DFT-PBEsol run on La2ScTiO6 [Fm-3m, #225], lattice parameters set to La2ScAlO6 values finished: N(E) within ~0.2 eV of EF = 0.374 states/eV per atom
DFT-PBEsol run on BiIn2SbTe6, two-dimensional structure, uniaxial Δa/a0 = -2%, with a the shortest lattice vector (remark: doubtful) finished: E_vac − E_VBM = 5.2 eV
SevenNet-0 (machine-learned potential) run on thortveitite-type zinc pyrophosphate, P = 3 GPa finished: average volume per atom = 11 Å^3/atom [measured: Zn2P2O7 (C2/c) at ambient pressure: volume 10.96 Å³/atom (diffraction)]
DFT-r2SCAN run on ordered W0.5Mo0.5O3 [P4/mmm, #123], ordered P4/mmm structure with 67% unlike-atom pairs finished: calculated E_gap = 0.5 eV
SevenNet-l3i5 (machine-learned potential) run on TaIrCoNi [Pmmm, #47] finished: bulk modulus K = 250 GPa
DFT-r2SCAN run on Hg4SSe2Te [Cm, #8] (remark: doubtful) finished: ΔHf = -0.2 eV per atom
DFT-PBE run on MoS2, sheet, +1.5% biaxial strain in its plane finished: electron affinity χ = 4.5 eV
HSE06@PBE run on Na4RuIrO6 [C2, #5] finished: max. atomic spin moment ms = 1.523 μB
DFT-PBE run on ferroelectric LiNbO3 [R3c], +0.5% uniaxial strain along [1-100] (remark: doubtful) finished: CBM effective mass = 1.14 mₑ
DFT-PBEsol run on ordered Zr0.5Ti0.5Ge [Pmmn, #59] finished: average volume per atom = 17 Å^3/atom
TPSS run on marcasite-type ruthenium diantimonide, +2% equibiaxial strain in (001) (remark: doubtful: the gap is so narrow that the bands may be crossed or inverted) finished: calculated E_gap = 0.1 eV [measured: unstrained RuSb2 (Pnnm): band gap 0.3 eV (powder, 300 K, thermal activation of conductivity)]
PET-OMat-S (machine-learned potential) run on CuAuZn2Ge2 [R3m] finished: bulk modulus K = 85 GPa
DFT (LDA) run on Zn5S2Se2Te [I-4m2, #119], uniaxial strain ε = +1% along [001] finished: calculated minimum vertical band gap = 1.043 eV
HSEsol run on ordered Sn0.125Si0.875C [P3m1, #156], -2.4% equibiaxial strain in (0001) finished: calculated minimum vertical band gap = 2.967 eV
optB88-vdW run on copper antimony ditelluride [R3m, #160] finished: N(E) within ~0.2 eV of EF = 0.374 states/eV per atom, average Fermi velocity = 3.561 10⁵ m/s
PET-OMAD-S (machine-learned potential) run on Ru3WO8 [R-3, #148], +1.6% equibiaxial strain in (0001) finished: average volume per atom = 10 Å^3/atom
DFT-PBEsol run on KLaZr2O6 [I-42m, #121] finished: CBM effective mass = 3.17 mₑ
GW (G0W0 from PBE) run on C [Fd-3m], +1.2% biaxial strain in the (001) plane finished: calculated E_gap = 5.0 eV [measured: unstrained C (diamond, Fd-3m): band gap 5.3 eV (0 K)]
DFT (LDA) run on HgGeAsBi [R3m, #160], lattice parameters set to HgGeSbBi values finished: N(E) within ~0.2 eV of EF = 0.505 states/eV per atom, average Fermi velocity = 3.606 10⁵ m/s
CHGNet 0.3.0 (machine-learned potential) run on niobium finished: average volume per atom = 18 Å^3/atom [measured: volume 18.56 Å³/atom (diffraction)]
DFT-PBE run on InCu7O4 [P2/m], +3% uniaxial strain along [001], other dimensions held finished: uniaxial stress (tension positive) = 3.224 GPa
DFT-PBE run on cubic cobalt(II,III) oxide, P = 1.5 GPa finished: average volume per atom = 9 Å^3/atom [measured: Co3O4 (Fd-3m) at ambient pressure: volume 9.43 Å³/atom (296 K, diffraction)]
DFT-PBE run on Ga3PAs2 [I-4m2, #119] (remark: doubtful) finished: static relative permittivity = 17
PET-OMAD-S (machine-learned potential) run on ordered Sc0.8Ga0.2N [R-3m, #166] finished: lowest optical-branch frequency at the BZ center (negative for an imaginary mode) = 97.34 cm⁻¹
DFT-PBEsol run on Na3Cl2Br [P-6m2], -1.5% biaxial strain in the (0001) plane (remark: without LO-TO splitting) finished: highest optical phonon frequency at Γ = 247 cm⁻¹
WC run on VN [P4/nmm] finished: total DOS at the Fermi energy = 0.774 states/eV per atom, average Fermi velocity = 4.513 10⁵ m/s
RPBE run on LaFeZn2 [P4/mmm, #123] (remark: not the ground state) finished: average Fermi velocity = 2.692 10⁵ m/s, electron spin polarization in an energy window around EF = -43.72 %, max. atomic spin moment ms = 2.364 μB
PET-MAD-S 1.6 (machine-learned potential) run on Ti2CO2 [I-4m2, #119], uniaxial strain ε = +2% along [100] (remark: without LO-TO splitting) finished: highest optical phonon frequency at Γ = 744 cm⁻¹
r²SCAN+D4 run on Al2SeS [P-6m2], +1.6% biaxial strain in the (0001) plane finished: average volume per atom = 24 Å^3/atom
DFT-r2SCAN run on ZrNb5N6 [R32], at 1.5 GPa finished: average volume per atom = 11 Å^3/atom
SevenNet-0 (machine-learned potential) run on TaSiC2 [P63mc] finished: average volume per atom = 12 Å^3/atom
vdW-DF run on ferroelectric lithium tantalate finished: elastic tensor component C44 = 69.06 GPa, Poisson's ratio from the Hill-averaged bulk and shear moduli = 0.236, speed of sound (longitudinal, polycrystalline) = 5.546 km s⁻¹, transverse elastic wave velocity in the polycrystal = 3.260 km s⁻¹, θD from the mean sound velocity = 481.9 K [measured: C44 94 GPa (single crystal, 298 K, constant field), Poisson's ratio 0.207 (trigonal, 298 K, Hill average of single-crystal elastic constants), longitudinal speed of sound 6.19 km/s, transverse speed of sound 3.514 km/s (trigonal, 298 K, Hill average of single-crystal elastic constants), Debye temperature 452 K (single crystal, diffraction)]